According to PET-OMAD-S (machine-learned potential), wurtzite BP has a volume per atom of 11.6 Å3/atom. Measurements on BP (F-43m) find a volume of 11.77 Å³/atom (diffraction).

According to PET-OMAD-S (machine-learned potential), a freestanding sheet of Sn2ZnO3 (biaxially strained in plane by +4%) has a frequency of the lowest Γ-point optical mode (negative values denote imaginary frequencies) of 38.01 cm⁻¹.

At the AM05 level, BeVMn (space group Ama2, no. 40) (biaxially strained by +1.5% in the (001) plane, cell otherwise fixed) shows a calculated E_gap of 0.00 eV.

According to PBE+U, Ba5Co2SbO10 (space group P1) has a maximum atom-resolved spin moment of 2.540 Bohr magnetons.

At the rigid-ion Morse (force field) level, Sr3Zr2SnO9 (space group P4/mmm, no. 123) shows a compression modulus of 173 GPa.

According to PBE, Sc4AlN5 (space group I4/mmm) has a frequency of the lowest Γ-point optical mode (negative values denote imaginary frequencies) of -90.79 cm⁻¹.

According to LDA, PdNi (space group Pmmn) (spins alternating (110) planes) has a volume per atom of 12.2 Å3/atom.

According to LDA, δ-GaSe (space group P63mc, no. 186) (under uniaxial strain of +1% in the [11-20] direction) has a calculated E_gap of 0.65 eV. As measured, GaSe (P63mc) has a band gap of 3.0 eV (film, 2 layers, 77 K, scanning tunnelling spectroscopy).

According to SevenNet-l3i5 (machine-learned potential), Mn2CdZnO4 (space group P4/mmm, no. 123) (remark: not the ground state) has a compression modulus of 152 GPa.

At the PET-OMat-S (machine-learned potential) level, paraelectric hexagonal YMnO3 (biaxially strained by +1% in the (10-10) plane) shows a volume per atom of 13.0 Å3/atom. In experiments on unstrained YMnO3 (P63cm), the volume is 12.37 Å³/atom (180 K, diffraction).

At the PBE level, PbZrO3 (space group Amm2, no. 38) shows a structural energy difference relative to the Pm-3m form of -42.38 meV atom⁻¹.

At the PBEsol+U level, Sr2HfTiO6 (space group P4/mmm, no. 123) (P4/mmm chemical order, 33% hetero-pairs) (remark: doubtful: it includes the strain energy of another functional's geometry) shows an energy relative to the ordered Fm-3m structure of 13.71 meV atom⁻¹.